[PBEsol] intermetallic Ti2Bi in I4/mmm, no. 139, biaxially strained by +1% in the (100) plane: density of states N(E) averaged over approximately EF ± 0.2 eV = 1.245 states/eV per atom, elastic strain energy = 1.307 meV atom⁻¹, average in-plane normal stress (+ tensile, − compressive) = 0.917 GPa
[LAK] CaLaS2 in P4/mmm: average volume per atom = 25.2 Å³/atom
[LDA] GeSnO4 in P2/c, no. 13: theoretical bandgap = 1.84 eV
[PET-OMat-S (machine-learned potential)] GaSiO3 in P-31m, no. 162: G_VRH = 69.34 GPa, Young's modulus (Voigt–Reuss–Hill average) = 177.9 GPa, elastic stiffness c11 = 333.2 GPa, elastic stiffness c12 = 94.40 GPa, elastic stiffness c13 = 60.05 GPa, elastic stiffness c33 = 189.9 GPa
[TPSSh] scheelite-type BaMoO4 in I4_1/a, no. 88, biaxially strained by -0.75% in the (001) plane: theoretical bandgap = 5.13 eV [experimental value: unstrained BaMoO4 (scheelite, I41/a): optical gap = 4.5 eV (powder, ball-milled 5 h at 500 rpm, crystallite size 24 nm, UV-Vis absorption)]
[PBEsol] HgTe in P42/mnm: average volume per atom = 36.6 Å³/atom [experimental value: HgTe (F-43m): volume = 33.70 Å³/atom (diffraction)]
[r²SCAN+rVV10+SOC] Cu3Hg2In3Te8 (copper mercury indium telluride) in P-4, no. 81 (remark: doubtful: it includes the strain energy of another functional's geometry): heat of formation = -0.29 eV per atom
[M05-2X] HgZn3S2Te2 in R3m, no. 160: theoretical minimum vertical band gap = 2.408 eV